Calculated properties

Compound, Space group, Case, Functional, Result, measured
Tl2BaSn2Te4, C2/m, +1.5% uniaxial strain along [010], PBEsol, calculated smallest direct gap 0.754 eV, -
Ba4SbCl5, Immm, -, evGW@r2SCAN, calculated band gap 3.1 eV, -
W7Ir, Pm-3, -, PBEsol, lowest optical phonon at the zone centre (negative if imaginary) 99.72 cm⁻¹; electron-phonon coupling constant λ 0.705; electrons' mean free path at 300 K 3.728 nm, -
MgCdS2, R3m, -, AM05, energy relative to the P-4m2 structure 0.96 meV/atom, -
Al5P2As3, R3m, -, PET-MAD-S 1.6 (machine-learned potential), shear modulus (Hill average) 42.56 GPa; Young's modulus (Hill average) 106.7 GPa; elastic constant C11 137.3 GPa; elastic constant C12 43.76 GPa; elastic constant C13 34.84 GPa; elastic constant C33 147.2 GPa, -
TiNbSi, I4mm, -, r2SCAN, "density of states within about 0.2 eV of the Fermi level 0.823 states/eV per atom; mean Fermi velocity 2.843 10⁵ m/s; Drude plasma energy (mean over directions) 3.628 eV; Drude plasma energy (in the basal plane) 3.324 eV; Drude plasma energy (along c) 4.170 eV; resistivity times mean free path, ρλ (mean over directions) 11.84 10⁻¹⁶ Ω m²", -
Hf2N2S, I4/mmm, -, r2SCAN, volume 20 Å³ per atom, -
Ge5Si3, R3m, under uniaxial strain of +1.2% in the [11-20] direction, HSE06, lattice constant a 3.952 Å; lattice constant c 38.62 Å; density 4.236 g/cm³; mean distance to the nearest neighbour 2.406 Å; shortest distance from Si to its first shell of neighbours 2.400 Å; longest distance from Si to its first shell of neighbours 2.425 Å, -
Sc5Co4Cu, P4/mmm, -, PBEsol+DMFT, largest lasting moment of a d shell in the paramagnet 0.222 μB; largest instantaneous moment of a d shell 1.421 μB; mass enhancement of the quasiparticles 1.296, -
monoclinic digallium trisulfide, Cc, -, r2SCAN+D3(BJ)-ATM, volume 22 Å³ per atom, "volume = 21.34 Å³/atom (294 K, diffraction)"
Sr3S2Se, P-3m1, -, rMGGAC, hole mass (harmonic mean over directions) 0.626 m_e, -
TlNaCdSnS4, I-4, -, SCAN, hole mass (harmonic mean over directions) 1.969 m_e, -